{"formula": "Ta5Pd2", "sg": "I4/mmm", "case": "+0.8% (001) biaxial strain", "xc": "LAK", "density of states within about 0.2 eV of the Fermi level [states/eV per atom]": 0.807}
{"formula": "mercuric silicofluoride (HgSiF6)", "sg": "R-3", "xc": "SevenNet-0 (machine-learned potential)", "formation energy [eV per atom]": -2.46}
{"formula": "Al2S2Se", "sg": "I41md", "xc": "LDA", "hole mass (harmonic mean over directions) [m_e]": 1.795}
{"formula": "VGeBi", "sg": "I4mm", "xc": "PBEsol", "formation energy [eV per atom]": 0.12}
{"formula": "Cs2HgGeSe4", "sg": "I-42m", "xc": "PET-OMAD-S (machine-learned potential)", "elastic constant C44 [GPa]": 6.47, "highest zone-centre vibration of the computed cell [cm⁻¹]": 258.4, "Poisson's ratio (Hill average)": 0.299, "longitudinal speed of sound in a polycrystal [km/s]": 2.376, "transverse speed of sound in a polycrystal [km/s]": 1.272, "elastic Debye temperature [K]": 134.1}
{"formula": "MgTa2C", "sg": "P63/mmc", "xc": "AM05+SOC", "density of states within about 0.2 eV of the Fermi level [states/eV per atom]": 0.296}
{"formula": "Ru2MnGa", "sg": "Fm-3m", "case": "on the lattice of Co2MnGa", "xc": "PBEsol", "density of states within about 0.2 eV of the Fermi level [states/eV per atom]": 0.234, "mean Fermi velocity [10⁵ m/s]": 4.112, "spin polarisation near the Fermi level [%]": 54.82, "largest spin moment on one atom [μB]": 2.200}
{"formula": "Y4AsP2Se", "sg": "P2/m", "xc": "PBEsol", "remark": "without LO-TO splitting", "highest zone-center phonon frequency [cm⁻¹]": 306}
{"formula": "Mg2YZn3", "sg": "P4/mmm", "xc": "HSE06", "remark": "doubtful", "density of states within about 0.2 eV of the Fermi level [states/eV per atom]": 0.343}
{"formula": "RbCdSbF6", "sg": "P312", "xc": "r2SCANh", "calculated smallest direct gap [eV]": 5.053}
{"formula": "MgZnIn", "sg": "F-43m", "xc": "HSE06", "formation energy [eV per atom]": -0.06}
{"formula": "calcium metastannate (CaSnO3)", "sg": "R-3", "xc": "TM", "volume [Å³ per atom]": 13.5, "expt.": "volume = 13.29 Å³/atom (diffraction)"}
{"formula": "silver indium ditelluride (AgInTe2)", "sg": "I-42m", "case": "+0.5% (110) biaxial strain", "xc": "PBEsol", "volume [Å³ per atom]": 33.2, "expt.": "unstrained AgInTe2 (I-42d): volume = 33.02 Å³/atom (diffraction)"}
{"formula": "PbBrI", "sg": "R-3m", "case": "-1% (0001) biaxial strain", "xc": "rVV10", "lowest optical phonon at the zone centre (negative if imaginary) [cm⁻¹]": 18.34}
{"formula": "La4S2TeSeH4", "sg": "C2/m", "case": "+2.4% biaxial strain in the (001) plane", "xc": "PBEsol", "remark": "without LO-TO splitting", "highest zone-center phonon frequency [cm⁻¹]": 1076}
{"formula": "K2AlH5", "sg": "P4/mmm", "xc": "LDA", "lowest optical phonon at the zone centre (negative if imaginary) [cm⁻¹]": 107.2}